[optB88-vdW] GeSb (Fm-3m), (001)-oriented surface, 8.6 Å thick film: vacuum work function = 4.57 eV
[PBEsol] TaWS4, V substituting for Ta in a sheet, 1 in 6: a = 3.217 angstrom, lattice constant b = 5.588 angstrom, thickness t measured between outermost atomic centres = 3.127 angstrom, avg. dopant–NN distance (6 neighbors) = 2.353 angstrom, change in the in-plane area per atom = -0.875 %
[PBE] β-LiAsSe2: cell volume per atom = 22.6 A^3/atom; vs lab value: volume 21.74 Å³/atom (100 K, diffraction)
[PBEsol] HfZrO4 (P-4m2), neutral V_Zr, 48-atom host supercell, chemical potentials taken from the elemental phases: formation energy = 16.50 eV
[PET-OMAD-S+D3(BJ) (machine-learned potential)] BiSc3SeTe5 (Cm), 2D slab, 1L: formation energy per atom = -0.77 eV atom⁻¹
[PBE] W3Mo2Si10 (C2/m), Al_Si (site 3 of 5), 10% Al substitution: electronic density of states near the Fermi level (within about 0.4 eV) = 0.208 states/eV per atom
[PBEsol] LaRu2Si2 (I4/mmm), neutral V_Si, 25-atom host supercell, chemical potentials taken from the elemental phases: formation energy = 4.80 eV
[PBEsol] Ti2HfCN2 (P3m1), W_Hf, 1 out of 4: substitutional energy = 2.45 eV
[PBE] L12 CuNi3, (111)-oriented surface, 10.1 Å thick film: magnetization M = 0.38 Bohr magnetons per atom
[r2SCAN] Zr3Al (Pm-3m): electronic density of states near the Fermi level (within about 0.2 eV) = 0.698 states/eV per atom, average Fermi velocity = 3.340 10⁵ m/s
[PBEsol] Ti5C2N3 (R-3m): a = 2.997 angstrom, lattice parameter c = 36.74 angstrom
[PBEsol] L10 PtMn: a = 2.744 angstrom, lattice parameter c = 3.691 angstrom; vs lab value: a = 2.83, c = 3.66 Å (diffraction)
[PBE] TiTaSi4 (F222), (110) surface, 8.3 Å film: vacuum work function = 4.28 eV
[PW91] CoAuCuIn (F-43m), (110)-oriented surface, 6.4 Å thick film (remark: doubtful): near-E_F spin polarization = -58.89 %, largest atomic spin magnetic moment = 1.323 μB
[MACE-MPA-0 (machine-learned potential)] Fe4SbAs (P4mm), neutral V_Fe (next to 4 As, 4 Fe and 1 Sb), 24-atom host supercell, chemical potentials taken from the elemental phases: formation energy = -0.17 eV
[SevenNet-l3i5+D3(BJ) (machine-learned potential)] BaSr3F8 (C2/m): polycrystalline shear modulus in the Voigt-Reuss-Hill approximation = 29.78 GPa, Hill-averaged Young's modulus = 78.11 GPa, Hill-averaged Poisson ratio = 0.311